First-principles data

formula & space group & case & method & remark & result & observed \\
\hline
MoNb$_{4}$Ta$_{2}$W$_{5}$ & Cm, no. 8 & - & TM & doubtful: it includes the strain energy of another functional's geometry & ΔE$_{mix}$ vs. P2/m TaNb$_{2}$Mo$_{3}$ and P2/m TaNb$_{2}$W$_{3}$ -0.251 meV/atom & - \\
Cd$_{8}$S$_{6}$SeTe & R3m, no. 160 & - & Stillinger-Weber (force field) & - & bulk elastic modulus 58 GPa & - \\
AsCu$_{3}$Se$_{4}$ & P$\bar{4}$3m, no. 215 & under an applied pressure of 0.5 GPa & DFT-PBEsol & - & cell volume per atom 20.9 Å3/atom & - \\
MoPdGeSi & Pmn21 & - & PET-OMat-S (machine-learned potential) & doubtful: it relaxed to a cell whose proportions differ from the given one's by over 8%; without LO-TO splitting & highest Γ-point phonon frequency 364 cm-1 & - \\
CaCdMg$_{2}$O$_{4}$ & Cmmm, no. 65 & (001) plane strained biaxially by -3% & DFT (r2SCAN) & - & strain energy E$_{s}$ 19.78 meV/atom; half-trace of the in-plane stress tensor (compression negative) -9.377 GPa & - \\
SiSrZn & P6$_{3}$/mmc, no. 194 & - & BEEF-vdW & - & cell volume per atom 24.4 Å3/atom & - \\
LaSiTi & P4/nmm, no. 129 & - & hybrid DFT (HSE06) & doubtful: it includes the strain energy of another functional's geometry & E$_{f}$ -0.63 eV per atom & - \\
BiIn$_{2}$P & P$\bar{4}$m2, no. 115 & - & DFT (r2SCAN) & - & bulk elastic modulus 47 GPa & - \\
N$_{4}$Ti$_{4}$Zr & I4/m, no. 87 & (001) plane strained biaxially by -1.5% & MACE-MPA-0 (machine-learned potential) & - & lowest zone-center optical phonon frequency (negative if imaginary) 154.6 cm-1 & - \\
ordered Nb$_{0.5}$Ta$_{0.5}$C & P4mm, no. 99 & - & PET-OMAD-S (machine-learned potential) & - & E$_{f}$ -0.66 eV per atom & - \\
BeGeHgTe$_{4}$ & I$\bar{4}$, no. 82 & - & DFT (r2SCAN) & - & lowest zone-center optical phonon frequency (negative if imaginary) 44.20 cm-1 & - \\
BaNiO3 & Pm-3m & - & hybrid DFT (HSE06) & doubtful & ω$_{max}$(Γ) of the simulation cell 351.5 cm-1 & - \\
MgZnO2 & R3m & at 10 GPa & DFT-PBEsol & - & lowest zone-center optical phonon frequency (negative if imaginary) 103.0 cm-1; mean κ$_{lat}$ (T = 300 K) 41.78 W/m·K; phonon thermal conductivity perpendicular to the c-axis at 300 K 47.20 W/m·K; phonon thermal conductivity along the c-axis at 300 K 30.93 W/m·K & - \\
Ga$_{2}$S$_{2}$Te & I4$_{1}$md, no. 109 & - & DFT-PBEsol & - & cell volume per atom 25.2 Å3/atom & - \\
HfZrTi2N4 & Cmmm & - & PET-OMAD-S (machine-learned potential) & - & cell volume per atom 10.5 Å3/atom & - \\
Ba2SrSO6 & Fm-3m & - & DFT-PBEsol & - & bulk elastic modulus 126 GPa & - \\
wurtzite-stannite Cu$_{2}$MgSe$_{4}$Si & - & +2.4% strain applied along the [010] axis & DFT (r2SCAN) & - & cell volume per atom 22.2 Å3/atom & unstrained Cu2MgSe4Si (Pmn21): volume = 21.98 Å³/atom (293 K, diffraction) \\
Na2TaBiO6 & R3 & -1.6% biaxial strain in the (0001) plane & rev-vdW-DF2 & - & strain energy E$_{s}$ 4.622 meV/atom; half-trace of the in-plane stress tensor (compression negative) -3.522 GPa & - \\
Ca$_{2}$MoO$_{5}$ & C2, no. 5 & under an applied pressure of 6 GPa & hybrid DFT (HSE06) & - & lowest zone-center optical phonon frequency (negative if imaginary) 164.3 cm-1 & - \\
Pd$_{3}$W & I4/mmm, no. 139 & under an applied pressure of 10 GPa & PET-OMat-S (machine-learned potential) & - & cell volume per atom 14.5 Å3/atom & - \\
Hf2ZrCN2 & P3m1 & +3% uniaxial strain along [11-20] & DFT-PBEsol & - & cell volume per atom 12.1 Å3/atom & - \\
Co2CuSi2 & P4/mbm & - & DFT (LDA) & - & N(E) within ~0.2 eV of E$_{F}$ 0.306 states/eV per atom & - \\
La3AgO6 & P2/m & - & DFT (r2SCAN) & - & cell volume per atom 15.5 Å3/atom & - \\
Ag$_{2}$CdSiTe$_{4}$ & I$\bar{4}$2m, no. 121 & - & DFT (r2SCAN) & - & E$_{f}$ -0.22 eV per atom & - \\
KNbO$_{6}$Sc$_{2}$ & C2/m, no. 12 & constrained to the KY$_{2}$NbO$_{6}$ lattice & r2SCAN+D3(BJ) & - & theoretical energy gap 3.55 eV & - \\
V2W3CN4 & P3m1 & - & DFT (r2SCAN) & - & resistivity ρ at 300 K 27.7 micro-ohm cm & - \\
HfN$_{2}$Ti$_{2}$ & Immm, no. 71 & under an applied pressure of 10 GPa & vdW-DF3-opt2 & - & cell volume per atom 11.7 Å3/atom & - \\
AsGa$_{4}$PSb$_{2}$ & Pmm2, no. 25 & - & DFT (r2SCAN) & - & effective mass of electrons 0.05 m0 & - \\
Ti2SnSe6 & P-3m1 & - & r2SCAN+rVV10+SOC & - & theoretical energy gap 0.00 eV & - \\
chalcopyrite zinc tin arsenide & - & - & GW (G0W0@HSE06) & - & theoretical energy gap 0.77 eV & band gap = 0.67 eV \\
BiKNa$_{2}$ & Fm$\bar{3}$m, no. 225 & constrained to the KNa$_{2}$Sb lattice & DFT-PBEsol & - & mean NN distance 3.328 Å; mean Bi-site bond distance (CN = 8) 3.328 Å & - \\
B$_{2}$NP & P$\bar{4}$m2, no. 115 & -2% strain applied along the [001] axis & TASK & - & theoretical energy gap 0.67 eV & - \\